Calculated properties

## tetragonal In₂AsSb₂P₅ [I4̄m2, tetragonal]
DFT (r2SCAN) results
remark: without LO-TO splitting
top zone-centre optical mode: 316 cm⁻¹

## trigonal Al₃Pt₂ [P3̄m1, trigonal], -2.4% axial strain in the [0001] direction
MEAM (force field) results
remark: without LO-TO splitting
top zone-centre optical mode: 508 cm⁻¹

## tetragonal AgPd₃Nb₂ [P4mm, tetragonal]
SevenNet-0 (machine-learned potential) results
remark: without LO-TO splitting
top zone-centre optical mode: 192 cm⁻¹

## CaAgSb [P-6m2]
PET-MAD-S 1.6 (machine-learned potential) results
remark: without LO-TO splitting
top zone-centre optical mode: 184 cm⁻¹

## tetragonal Al₂Ni₄La [I4/mmm, tetragonal]
MACE-MPA-0 (machine-learned potential) results
remark: without LO-TO splitting
top zone-centre optical mode: 379 cm⁻¹

## cubic SnRu₈Zr₄Ge₃ [Pm3̄m, cubic]
PET-OMat-S (machine-learned potential) results
remark: without LO-TO splitting
top zone-centre optical mode: 280 cm⁻¹

## hR24-WB₃
PET-OMat-S (machine-learned potential) results
remark: without LO-TO splitting
top zone-centre optical mode: 987 cm⁻¹

## VNi2Al [P4/mmm], -2% biaxial strain in the (001) plane
DFT (r2SCAN) results
remark: without LO-TO splitting
top zone-centre optical mode: 344 cm⁻¹

## hexagonal GaNbMnC [P6̄m2, hexagonal]
DFT-PBEsol results
remark: without LO-TO splitting
top zone-centre optical mode: 679 cm⁻¹

## monoclinic ScNa₂SbTe₄ [P2/m, monoclinic]
PET-OMat-S (machine-learned potential) results
remark: without LO-TO splitting
top zone-centre optical mode: 210 cm⁻¹

## monoclinic TiHfS₂Se₂ [Cm, monoclinic]
rVV10 results
remark: without LO-TO splitting
top zone-centre optical mode: 311 cm⁻¹

## hexagonal Hf₂CAs [P6₃/mmc, hexagonal]
DFT-PBEsol results
remark: without LO-TO splitting
top zone-centre optical mode: 539 cm⁻¹

## monoclinic Sn₃Si₂GeN₈ [Cm, monoclinic], 10 GPa
DFT-PBEsol results
remark: without LO-TO splitting
top zone-centre optical mode: 914 cm⁻¹

## tetragonal Al₆IrSm [P4/mmm, tetragonal]
SevenNet-0 (machine-learned potential) results
remark: not the ground state; without LO-TO splitting
top zone-centre optical mode: 435 cm⁻¹

## tetragonal CS₂ [P4₂/mnm, tetragonal], 2 GPa
HSE06+D3 results
remark: without LO-TO splitting
top zone-centre optical mode: 1550 cm⁻¹
experimental value: CS2 (Cmce) at ambient pressure: highest zone-centre phonon 1530 cm⁻¹ (ATR infrared)

## monoclinic C₄H₃BrN₂ [P2₁/c, monoclinic]
PET-OMat-S+D3(BJ) (machine-learned potential) results
remark: without LO-TO splitting
top zone-centre optical mode: 3126 cm⁻¹

## orthorhombic CH₃SiNO [Pnma, orthorhombic]
rVV10 results
remark: without LO-TO splitting
top zone-centre optical mode: 2280 cm⁻¹

## ZrAgGa [P63/mmc]
PET-OMat-S (machine-learned potential) results
remark: without LO-TO splitting
top zone-centre optical mode: 205 cm⁻¹

## cubic NiZr₃ [Pm3̄n, cubic]
MACE-MPA-0 (machine-learned potential) results
remark: without LO-TO splitting
top zone-centre optical mode: 136 cm⁻¹

## trigonal Pb₂Sn₄S₃Te₃ [P3m1, trigonal]
PET-OMat-S (machine-learned potential) results
remark: without LO-TO splitting
top zone-centre optical mode: 205 cm⁻¹

## orthorhombic BaCd₃O₄ [Cmmm, orthorhombic]
MACE-MPA-0 (machine-learned potential) results
remark: without LO-TO splitting
top zone-centre optical mode: 436 cm⁻¹

## orthorhombic CaBa₂As₂ [Cmc2₁, orthorhombic]
PET-OMat-S (machine-learned potential) results
remark: without LO-TO splitting
top zone-centre optical mode: 211 cm⁻¹

## tetragonal NiPd₃Mn₄ [I4/mmm, tetragonal]
MACE-MPA-0 (machine-learned potential) results
remark: doubtful: it relaxed to a cell whose proportions differ from the given one's by over 8%; without LO-TO splitting
top zone-centre optical mode: 232 cm⁻¹

## trigonal Ga₆Se₅S [P3m1, trigonal]
PET-OMAD-S+D3(BJ) (machine-learned potential) results
remark: without LO-TO splitting
top zone-centre optical mode: 327 cm⁻¹

## hexagonal Pd₃Nb₄ [P6/mmm, hexagonal]
PET-MAD-S 1.6 (machine-learned potential) results
remark: without LO-TO splitting
top zone-centre optical mode: 332 cm⁻¹

## trigonal Al₉Cu₄Ni₂ [P3̄m1, trigonal]
PET-OMat-S (machine-learned potential) results
remark: without LO-TO splitting
top zone-centre optical mode: 363 cm⁻¹

## tetragonal CHN [I4mm], at 1 GPa
HSE06+D3 results
remark: without LO-TO splitting
top zone-centre optical mode: 3203 cm⁻¹

## CsRbReO4 [I-4]
CHGNet 0.3.0+D3(BJ) (machine-learned potential) results
remark: without LO-TO splitting
top zone-centre optical mode: 857 cm⁻¹

## Ru7Ge3Si [P-6m2]
DFT-PBEsol results
remark: without LO-TO splitting
top zone-centre optical mode: 390 cm⁻¹

## La2TiZnTa2O2 [P-4m2]
DFT-PBEsol results
remark: without LO-TO splitting
top zone-centre optical mode: 500 cm⁻¹

## Sr2Rh4NiBi3 [P-4m2]
MACE-MPA-0 (machine-learned potential) results
remark: without LO-TO splitting
top zone-centre optical mode: 177 cm⁻¹

## trigonal TiW₂Si₂C₅ [P3m1, trigonal]
PET-OMat-S (machine-learned potential) results
remark: without LO-TO splitting
top zone-centre optical mode: 759 cm⁻¹